{"compound": "Tl3Fe3O3(BO3)2", "space_group": "P321", "method": "r2SCAN", "atomic volume [Å3/atom]": 13.8}
{"compound": "Ra₂SrWO₆", "space_group": "C2/m, #12", "method": "r2SCAN", "atomic volume [Å3/atom]": 16.4}
{"compound": "Rh₂OsO₆", "space_group": "P4₂/mnm, #136", "method": "r2SCAN", "atomic volume [Å3/atom]": 10.5}
{"compound": "Hg₂CrO₄", "space_group": "Fd3̄m, #227", "method": "r²SCAN+U", "atomic volume [Å3/atom]": 14.8}
{"compound": "TbBS3", "space_group": "Pna21", "method": "PBE", "atomic volume [Å3/atom]": 19.5, "experiment": "volume = 19.09 Å³/atom (298 K, diffraction)"}
{"compound": "Mg₂Mn₃Si₅N₁₀", "space_group": "P1, #1", "method": "r2SCAN", "atomic volume [Å3/atom]": 10.6}
{"compound": "Ni₆Se₅F", "space_group": "Cmm2, #35", "method": "r²SCAN+rVV10", "atomic volume [Å3/atom]": 17.2}
{"compound": "KTa₂NbO₈", "space_group": "Cmcm, #63", "method": "r²SCAN+rVV10", "atomic volume [Å3/atom]": 14.9}
{"compound": "CsNaTl₂Be₂F₈", "space_group": "P3̄m1, #164", "method": "HSE06", "atomic volume [Å3/atom]": 16.3}
{"compound": "LiFe4AlO8", "space_group": "C2/m", "method": "r²SCAN+U", "atomic volume [Å3/atom]": 10.0}
{"compound": "ordered V₇Se₁.₅S₁₆.₅", "space_group": "P1, #1", "method": "r²SCAN+rVV10", "atomic volume [Å3/atom]": 20.0}
{"compound": "Li₅GaS₄", "space_group": "P2₁/m, #11", "method": "PBE", "atomic volume [Å3/atom]": 17.0}
{"compound": "RbAg₃S₂", "space_group": "C2/m, #12", "method": "r²SCAN+rVV10", "atomic volume [Å3/atom]": 22.5, "experiment": "volume = 23.08 Å³/atom (diffraction)"}
{"compound": "TiRh₂Be", "space_group": "P4/mmm, #123", "method": "r2SCAN", "atomic volume [Å3/atom]": 12.7}
{"compound": "Fe2OF4", "space_group": "P2/m", "method": "r²SCAN+U", "atomic volume [Å3/atom]": 13.4}
{"compound": "LaCoTeO₆", "space_group": "P3̄1c, #163", "method": "PBE", "atomic volume [Å3/atom]": 13.3}